| crystal | symmetry | system | method | remark | result | expt. |
|---|---|---|---|---|---|---|
| BeTe (beryllium telluride) | F-43m | - | DFT-PBEsol | - | direction-averaged hole mass m_h (harmonic mean) 0.273 mₑ | - |
| B20 cobalt monosilicide | P213 | (001) slab, 8.8 Å film | DFT-PBE | - | workfunction 4.51 eV | CoSi (P213): work function = 4.87 eV (polycrystal) |
| GeSi2N4 | Pm | Se substitutional on N (Se_N) (site 6 of 8), 1 in 16 | DFT-PBEsol | - | cell length a 8.105 Å; length of lattice vector b 3.024 Å; cell length c 7.762 Å; avg. dopant–NN distance (3 neighbors) 2.289 Å; ΔV/V (per-atom volumes) 5.211 % | - |
| K2GeF6 (potassium fluorogermanate) | P-3 | neutral F vacancy (V_F), 27-atom cell, from the pure elements | DFT-PBEsol | - | defect formation enthalpy ΔH_f 4.91 eV | - |
| θ-Al2O3 | C2/m | - | DFT-PBE | doubtful: it includes the strain energy of another functional's geometry | heat of formation -3.01 eV atom⁻¹ | Al2O3 (α, R-3c): formation enthalpy = -400.4 kcal/mol (298.16 K) |
| TiS2 (titanium(IV) sulfide) | P-3m1 | isolated sheet, 5 layers | WC | - | near-Fermi-level density of states (DOS, window half-width ≈ 0.2 eV) 0.184 states/eV per atom | - |
| Pt3CuAl4 | R3 | - | DFT-PBEsol | - | bulk modulus B 182 GPa | - |
| PbHfO3 | P4mm | - | PW91 | - | calculated band-gap energy 2.28 eV | PbHfO3 (perovskite, Pbam): band gap = 3.4 eV (optical measurement) |